With B3LYP, we obtain for zincite (ZnO) (-3% biaxial strain parallel to (0001)) a computed E_g (direct) of 2.865 eV. Measurements on unstrained ZnO (hexagonal, P63mc) find a band gap of 3.35 eV.

Calculations on TiNbGe4 in Amm2 with r2SCAN meta-GGA (remark: doubtful: it includes the strain energy of another functional's geometry) yield a formation energy of -0.29 eV/atom.

Calculations on MgZnSnO4 in Imma ((001)-plane biaxial strain: +2.4%, cell clamped out of plane) with SevenNet-l3i5 (machine-learned potential) yield a strain energy E_s of 12.15 meV atom⁻¹ and a mean biaxial stress (tension positive) of 6.492 GPa.

With DFT-LDA, we obtain for MnCoNi6 in Pmm2 (remark: doubtful: it includes the strain energy of another functional's geometry) a formation energy of 0.01 eV/atom.

With r2SCAN+rVV10, we obtain for Mg2ZrSiO6 in R3 (on the lattice of Mg2TiSiO6) (remark: doubtful) a harmonic mean of the directional hole effective masses of 2.412 m₀.

With r2SCAN meta-GGA, we obtain for GeSSe in P3m1 a computed E_g (direct) of 0.994 eV.

With MACE-MPA-0 (machine-learned potential), we obtain for MgIn2HfO6 in P-6m2 (remark: without LO-TO splitting) a highest Γ-point phonon frequency of 615 1/cm.

Calculations on ZnSe2 in P6_3/mmc with r2SCAN+D3(BJ) (remark: doubtful: it includes the strain energy of another functional's geometry) yield an E − E_pyrite of 377.9 meV atom⁻¹.

With DFT (PBE), we obtain for pyrochlore Bi2Sn2O7 in Fd-3m (uniaxial [001] strain of +2%) a mean atomic volume of 14.2 A^3/atom.

Calculations on La3VIn4 in Cmcm with DFT (PBE) yield a formation energy of -0.27 eV/atom.

With DFT (PBE), we obtain for TaWCo6 in P-6m2 a formation energy of -0.15 eV/atom.

Calculations on HfO2 in P42/nmc (at 8 GPa) with PET-OMAD-S+D3(BJ) (machine-learned potential) yield a mean atomic volume of 10.3 A^3/atom. In experiments on HfO2 (P21/c) at ambient pressure, the volume is 11.53 Å³/atom (diffraction).

Calculations on tetragonal LaC2 with rev-vdW-DF2 yield a mean atomic volume of 16.8 A^3/atom. Experiment gives it a volume of 16.95 Å³/atom (diffraction).

With MACE-MPA-0 (machine-learned potential), we obtain for Sc5In2N7 in I4/mmm (-2% biaxial strain in the (110) plane) a strain energy E_s of 11.97 meV atom⁻¹ and a mean biaxial stress (tension positive) of -8.474 GPa.

Calculations on a two-dimensional crystal of ordered Hf0.5Ti0.5Te3 with DFT-LDA yield a computed bandgap of 0.00 eV.

Calculations on Ta2W3N5 in Cm (+3% biaxial strain parallel to (010)) with DFT (PBEsol) yield a mean atomic volume of 10.8 A^3/atom.

With DFT (PBEsol), we obtain for awaruite (Ni3Fe) a formation energy of -0.08 eV/atom.

With SevenNet-0+D3(BJ) (machine-learned potential), we obtain for Mg2Zn3CdO6 in Cm (uniaxial [010] strain of -1.5%) a strain energy E_s of 0.922 meV atom⁻¹ and a σ (uniaxial, tension positive) of -1.548 GPa.

Calculations on LiCuSb in P6_3mc with DFT (PBEsol) (remark: without LO-TO splitting) yield a highest Γ-point phonon frequency of 286 1/cm.

With DFT (PBEsol), we obtain for tetragonal LiInO2 (+3.6% biaxial strain parallel to (100)) a mean atomic volume of 11.4 A^3/atom.

Calculations on Sc2YAlO6 in R3 with MACE-MPA-0+D3(BJ) (machine-learned potential) yield an elastic constant C44 of 81.25 GPa, a VRH Poisson's ratio of 0.303, a longitudinal wave speed c_L in a polycrystal of 8.078 km s⁻¹, a transverse sound velocity v_t of the polycrystalline aggregate of 4.297 km s⁻¹ and a θ_D from elastic constants of 631.7 K.

With PBE0@PBE, we obtain for a sheet of WTe2 a CBM depth below vacuum of 2.89 eV.

Calculations on MgCdZn8O10 in P3m1 (+1% uniaxial strain along [1-100]) with MACE-MPA-0 (machine-learned potential) yield a mean atomic volume of 12.8 A^3/atom.

With MACE-MPA-0 (machine-learned potential), we obtain for NbMo3 in R-3m a polycrystalline shear modulus in the Voigt-Reuss-Hill approximation of 101.0 GPa, a polycrystalline Young's modulus (Hill) of 271.1 GPa, an elastic constant C11 of 418.5 GPa, an elastic constant C12 of 211.9 GPa, an elastic constant C13 of 238.5 GPa and an elastic constant C33 of 376.4 GPa.